Benchmark for SbBrF8 (Pcca)

Volume. Experiment gives 16.10 Å³/atom (diffraction). Calculations give 14.89 Å³/atom with r2SCAN+rVV10.